DFT results

Sn4S3Se [Imm2]; LDA; theoretical band gap Eg: 0.20 eV [experiment: SnS0.75Se0.25 (alloy, orthorhombic, Pnma): smallest direct gap = 1.2 eV (film, UV-Vis transmission)]
HfZr3Se8 [C2/m]; PBEsol (remark: doubtful: the gap is so narrow that the bands may be crossed or inverted); theoretical band gap Eg: 0.05 eV
Ta2HfC3 [Cmcm, No. 63]; r²SCAN+rVV10; theoretical band gap Eg: 0.00 eV
ScNbO4 [P-4m2]; GW (G0W0@PBEsol); theoretical band gap Eg: 3.17 eV [experiment: ScNbO4 (P2/c): optical gap = 4.8 eV (from a fit with excitons, not a Tauc plot, at room temperature, by diffuse reflectance, on a powder)]
ZrTi2N3 [Immm]; AM05; theoretical band gap Eg: 0.00 eV
ordered SrZr0.5Hf0.5O3 [P4/mbm, No. 127]; PBE; theoretical band gap Eg: 3.99 eV
SnSi2O6 [C2, No. 5]; HSE06@PBE; theoretical band gap Eg: 5.08 eV
Cd3SiS [P3m1, No. 156]; HSE06; theoretical band gap Eg: 0.00 eV
Sb2SeTe2, two-dimensional crystal, both in-plane lattice constants changed by +3%; PW91; theoretical band gap Eg: 0.59 eV
SnSi4C5 [I-4m2]; PBE; theoretical band gap Eg: 1.13 eV
HfZr2SiO8 [Pmm2], on the lattice of HfZr2TiO8; HSEsol; theoretical band gap Eg: 2.57 eV
InRbCs2F6 [Fm-3m, No. 225], -4.5% [111] uniaxial strain, lateral dimensions fixed; PBEsol; theoretical band gap Eg: 5.56 eV
Co3Fe [P4/mmm, No. 123], biaxially strained by -1% in the (001) plane; rev-vdW-DF2; theoretical band gap Eg: 0.00 eV
Al2PbSnO6 [Pmm2]; PBE; theoretical band gap Eg: 0.00 eV
Na2HCl [R-3m, No. 166], (10-10) in-plane biaxial strain of +1%, no out-of-plane cell relaxation; HSE06@PBE; theoretical band gap Eg: 4.93 eV
Na2LiAg2F5 [Imm2], at 6 GPa; PBEsol; theoretical band gap Eg: 0.66 eV
Cd2AsBr [R3m, No. 160]; PBE0; theoretical band gap Eg: 0.30 eV
PbGeCSi [R3m, No. 160]; LDA; theoretical band gap Eg: 0.00 eV
ordered Zr0.5Ti0.5O2 [I-4m2, No. 119]; HSEsol; theoretical band gap Eg: 3.72 eV [experiment: Zr0.5Ti0.5O2 (alloy, Pbcn): band gap = 3.65 eV (diffuse reflectance at room temperature)]
TiWSSe3 [P3m1, No. 156], biaxially strained by +1% in the (0001) plane; LDA; theoretical band gap Eg: 0.00 eV
ordered BiTe0.5Se0.5 [P3m1, No. 156], biaxially strained by +2.25% in the (0001) plane; PBE+D3(BJ) (remark: doubtful: the gap is so narrow that the bands may be crossed or inverted); theoretical band gap Eg: 0.04 eV
PdPtCo2O4 [C2/m], +2% biaxial strain in the (010) plane; LDA; theoretical band gap Eg: 0.00 eV
Sb2S3 [R-3m, No. 166]; LDA (remark: doubtful: the gap is so narrow that the bands may be crossed or inverted); theoretical band gap Eg: 0.12 eV [experiment: Sb2S3 (Pnma): band gap = 1.78 eV (direct)]
W2Te [P-3m1]; PBE; theoretical band gap Eg: 0.00 eV
InGaPAs [R3m]; r2SCAN; theoretical band gap Eg: 0.75 eV
CrZrHfN3 [Imm2, No. 44], at 2 GPa; PBE (remark: doubtful); theoretical band gap Eg: 0.00 eV
GeZr2O6 [C222, No. 21], same cell size and shape as GeTi2O6; HSE06; theoretical band gap Eg: 6.00 eV
SnO2 [P4_2/nmc, No. 137]; LDA; theoretical band gap Eg: 0.86 eV [experiment: SnO2 (P42/mnm): band gap = 3.5 eV (approximate)]
WSSe [R3m, No. 160]; r²SCAN+rVV10; theoretical band gap Eg: 0.93 eV [experiment: WSSe (R3m): optical gap = 1.77 eV (film, 1 layer, 295 K, micro-photoluminescence peak)]
Ga2Ca5As6 [Pbam, No. 55], at 0.5 GPa; r2SCAN; theoretical band gap Eg: 0.38 eV
S [P3221], +1.5% biaxial strain in the (0001) plane, other dimensions held; HSE06@PBE; theoretical band gap Eg: 3.00 eV [experiment: unstrained S (Fddd): band gap = 2.5 eV]
ordered Ga0.5Al0.5N [P3m1, No. 156], biaxially strained by -2.4% in the (0001) plane; HSE06@PBE; theoretical band gap Eg: 3.95 eV